First-principles data

We ran MACE-MPA-0 (machine-learned potential) on HfRuRh2B (space group P4/mmm) and found that its B_0 is 242 GPa.

When GeSiC2 (space group P-6m2) is calculated with r2SCAN+D3(BJ) (remark: doubtful: two programs disagree under rev-vdW-DF2), the c-axis component of the lattice thermal conductivity tensor at 300 K is 2.119 W m-1 K-1.

When YInTe2 (space group Amm2) is calculated with HSE, the theoretical minimum direct band gap is 0.512 eV and the hole effective mass m_h* harmonically averaged over directions is 0.117 m₀.

When TiNbSi2As2 (space group P4mm) is calculated with rev-vdW-DF2, the volume per atom is 16.1 Å^3/atom.

When HfCuSi2 (space group P4/nmm) is calculated with MS-B86bl, the average DOS within approximately ±0.2 eV of the Fermi level is 0.397 states/eV per atom.

We ran GGA-PBEsol on HP3-silicon disulfide and found that its theoretical band gap E_g is 2.90 eV.

We ran HSE on sodium disulfide (NaS) (space group C2/m) and found that its theoretical band gap E_g is 2.51 eV.

We ran r²SCAN on Ta4GaC2P (space group P-6m2) and found that its ΔH_f is -0.73 eV atom⁻¹.

When TiMoNiAl (space group F-43m) is calculated with r²SCAN (remark: without LO-TO splitting), the ω_max(Γ) is 325 cm⁻¹.

We ran OFR2 on rock-salt AlAs (space group Fm-3m) and found that its theoretical band gap E_g is 0.00 eV. When AlAs (zinc blende, F-43m) is measured, the band gap is 2.2 eV (300 K).

We ran HSE on Ca3CdO4 (space group Pmmm) and found that its density is 4.539 g/cm^3, its nearest-neighbor distance averaged over all atoms is 2.377 Å, its a-axis lattice constant is 3.382 Å, its unit cell dimension b is 4.775 Å, its cell length c is 6.720 Å and its average nearest-neighbor distance at the 6-coordinate Ca site is 2.384 Å.

We ran HSE12s on LaCo2B2 (space group Fddd) and found that its average DOS within approximately ±0.2 eV of the Fermi level is 0.353 states/eV per atom.

We ran MACE-MPA-0 (machine-learned potential) on Zr3PdCu2Al3 (space group P-62m) and found that its volume per atom is 17.2 Å^3/atom.

We ran HSE on Ca2SnF8 (space group C2/m) (remark: without LO-TO splitting) and found that its ω_max(Γ) is 620 cm⁻¹.

We ran r²SCAN on Ba2InO3F (space group P4/nmm) ((001) biaxial strain, ε = +1%) (remark: without LO-TO splitting) and found that its ω_max(Γ) is 567 cm⁻¹.

We ran MACE-MPA-0 (machine-learned potential) on HfZr2Ga3Al6 (space group Fmmm) and found that its polycrystalline transverse sound velocity is 3.653 km/s and its Debye temperature from elastic wave velocities is 465.5 K.

We ran SCAN+rVV10 on Pd3Ga2 (space group I4/mmm) and found that its average DOS within approximately ±0.2 eV of the Fermi level is 0.309 states/eV per atom.

We ran r2SCAN+rVV10 on tin selenide (SnSe) (space group I4/m) and found that its volume per atom is 32.5 Å^3/atom. In experiments on SnSe (Fm-3m), the volume is 27.27 Å³/atom (diffraction).

We ran MACE-MPA-0 (machine-learned potential) on In2Ga2S5Se (space group C2) (uniaxial strain ∥ [100]: -3%) and found that its volume per atom is 21.2 Å^3/atom.

When Pt2Pd3 (space group I4/mmm) is calculated with GGA-PBEsol, the ΔH_f is -0.03 eV atom⁻¹.

We ran HSE on antifluorite dicalcium germanide (remark: without LO-TO splitting) and found that its ω_max(Γ) is 193 cm⁻¹.

When Hg2Be2SSe3 (space group P3m1) is calculated with r²SCAN, the softest optical mode frequency at q = 0 (negative if unstable) is 10.54 cm⁻¹.

We ran LDA on SrRhAs (space group P6_3/mmc) and found that its volume per atom is 21.9 Å^3/atom.

When Hf3Si2 (space group P4/mbm) is calculated with GGA-PBEsol (remark: without LO-TO splitting), the ω_max(Γ) is 420 cm⁻¹.